Computed values

DFT-r2SCAN run on HfTiMoCu [Imm2] finished: lattice constant a = 4.505 Å, lattice constant b = 4.507 Å, lattice constant c = 6.370 Å, density = 9.909 g/cm³, mean distance to the nearest neighbour = 2.758 Å, mean distance from Mo to its 8 nearest neighbours = 2.759 Å
DFT-PBEsol run on Gd3GaC [Pm-3m] finished: lattice constant a = 4.841 Å, density = 8.101 g/cm³, mean distance to the nearest neighbour = 2.621 Å, mean distance from C to its 6 nearest neighbours = 2.421 Å
r2SCAN+D3(BJ) run on 1T-HfSe2 [P-3m1] finished: lattice constant a = 3.744 Å, lattice constant c = 6.199 Å, density = 7.425 g/cm³, mean distance to the nearest neighbour = 2.662 Å, shortest distance from Se to its first shell of neighbours = 2.662 Å, longest distance from Se to its first shell of neighbours = 2.662 Å [expt.: a = 3.748 Å (CdI2 type), density = 7.46 g/cm³]
DFT-r2SCAN run on CuIn [P6/mmm] finished: lattice constant a = 5.311 Å, lattice constant c = 4.507 Å, density = 8.071 g/cm³, mean distance to the nearest neighbour = 2.679 Å
DFT-r2SCAN run on In2AlAsSb2 [P3m1] finished: lattice constant a = 4.441 Å, lattice constant c = 10.86 Å, density = 5.146 g/cm³, mean distance to the nearest neighbour = 2.645 Å
DFT-r2SCAN run on TlTeS [P1], under biaxial strain of +1.5% in the (001) plane finished: lattice constant a = 4.662 Å, lattice constant b = 6.975 Å, lattice constant c = 6.939 Å, density = 6.220 g/cm³, mean distance to the nearest neighbour = 2.675 Å, shortest distance from Te to its first shell of neighbours = 2.385 Å
r2SCAN+D3(BJ) run on β-GaSe finished: lattice constant a = 3.754 Å, lattice constant c = 16.12 Å, density = 5.022 g/cm³, mean distance to the nearest neighbour = 2.443 Å, shortest distance from Se to its first shell of neighbours = 2.456 Å, longest distance from Se to its first shell of neighbours = 2.456 Å [expt.: a = 3.76, c = 15.94 Å (X-ray diffraction), density = 5.03 g/cm³ (hexagonal)]
DFT-r2SCAN run on In3NAsSb [P3m1], +1% [1-100] uniaxial strain finished: lattice constant a = 4.155 Å, lattice constant c = 10.47 Å, density = 5.935 g/cm³, mean distance to the nearest neighbour = 2.444 Å, shortest distance from In to its first shell of neighbours = 2.162 Å, longest distance from In to its first shell of neighbours = 2.743 Å